DFT results

- BaCdPF (P4/nmm): hybrid DFT (HSE06) calculated band gap Eg 1.87 eV
- wurtsalt ZnZrN2 (P3m1), (11-20) surface: DFT (r2SCAN) surface formation energy 1.60 J m-2
- C40 tantalum disilicide: DFT (r2SCAN) heat of formation -0.46 eV per atom; vs observed: formation enthalpy -28.466 kcal/mol (298 K)
- CsCl-type iron rhodium: r2SCAN, at 300 K with vibrations V(300 K) from r2SCAN with phonon contributions 13.52 Å3/atom; vs observed: volume 13.41 Å³/atom (diffraction)
- Mg2Si (dimagnesium silicide) (Fm-3m): the RPA on the bulk modulus (on r2SCAN's orbitals) RPA bulk modulus 56.8 GPa; vs observed: bulk modulus 55 GPa
- La3Au3Bi4 (I-43d): hybrid DFT (HSE06) calculated band gap Eg 0.73 eV
- Ba2Ag2VF12 (P-1): the RPA on the spins' coupling (on r2SCAN+U's orbitals) RPA ferromagnetic stabilization energy -10 meV per magnetic atom, superexchange interaction via one bridging anion in the random-phase approximation -7.8 meV
- CuAlCr4S8 (3 1 1) (F-43m): DFT (r2SCAN) surface formation energy 0.81 J m-2